First-principles data

[LDA+SOC] BaSn [Cmcm, No. 63]: theoretical VBM–CBM gap = 0.00 eV
[mBJ] YNbO4 (yttrium niobate) [P-4m2, No. 115]: theoretical VBM–CBM gap = 2.65 eV; vs lab value: YNbO4 (monoclinic fergusonite, C2/c): band gap 4.56 eV (powder, 300 K, diffuse reflectance)
[PBE] Ti2Ni2GeSi3 [Pm], +3% biaxial strain in the (001) plane, other dimensions held: theoretical VBM–CBM gap = 0.00 eV
[LDA] rock-salt zinc oxide [Fm-3m, No. 225]: theoretical VBM–CBM gap = 1.05 eV; vs lab value: ZnO (phase not stated): band gap 3.2 eV (near room temperature)
[B3LYP] AuNaTe [P63/mmc, No. 194], -0.5% [0001] uniaxial strain: theoretical VBM–CBM gap = 0.59 eV
[RPBE] Al2Co6Fe3In [Immm, No. 71]: theoretical VBM–CBM gap = 0.00 eV
[r2SCAN+rVV10] MoOs2Al [Fm-3m]: theoretical VBM–CBM gap = 0.00 eV
[HSE06@PBE] BaGeO3 (barium germanate) [P63/mmc, No. 194]: theoretical VBM–CBM gap = 5.51 eV
[WC] alpha-quartz germanium dioxide [P3221, No. 154]: theoretical VBM–CBM gap = 2.95 eV; vs lab value: band gap 6.6 eV (hexagonal, quartz type)
[r2SCAN] alpha-tungsten monoboride, -3% [001] uniaxial strain: theoretical VBM–CBM gap = 0.00 eV; vs lab value: unstrained WB (I41/amd): band gap 0 eV (a metal, no gap)
[PBE0@PBE] Al12As8PSb3 [Cm, No. 8]: theoretical VBM–CBM gap = 2.62 eV
[PBEsol] Zr2HfCN2 [P3m1], on the lattice of Ti2HfCN2: theoretical VBM–CBM gap = 0.00 eV
[PBE] InGaPAs [P3m1], -3% uniaxial strain along [0001]: theoretical VBM–CBM gap = 0.25 eV
[LDA] AlB2N3 [Cm, No. 8], (001) in-plane biaxial strain of +2.4%, no out-of-plane cell relaxation: theoretical VBM–CBM gap = 2.82 eV
[BLYP] TlCuMnN2 [P-4m2]: theoretical VBM–CBM gap = 0.00 eV
[HSE06@PBE] AgBa2Sb [Fm-3m, No. 225], (110) in-plane biaxial strain of +1%: theoretical VBM–CBM gap = 0.48 eV
[HSE06@PBE] Sn3Se4S2, sheet: theoretical VBM–CBM gap = 1.80 eV
[HSE06@PBE] Mo2S3Te [P3m1], P3m1 order with 20% unlike pairs: theoretical VBM–CBM gap = 0.81 eV
[PBE] HfZrO4 (HZO) [P21/c, No. 14]: theoretical VBM–CBM gap = 3.78 eV
[PBEsol] PtMoSe4 [P3m1]: theoretical VBM–CBM gap = 0.00 eV
[vdW-DF-C09] BN2Sc [Amm2, No. 38], keeping the AlBN2 lattice: theoretical VBM–CBM gap = 0.54 eV
[PBEsol] O6SnSr2Zr [I4/m, No. 87], pressure: 2.5 GPa: theoretical VBM–CBM gap = 4.25 eV
[GW (G₀W₀@PBE)] ClF3 [Cmc21]: theoretical VBM–CBM gap = 6.17 eV
[PBEsol] GeO4Si [P2, No. 3], keeping the SnSiO4 lattice: theoretical VBM–CBM gap = 3.50 eV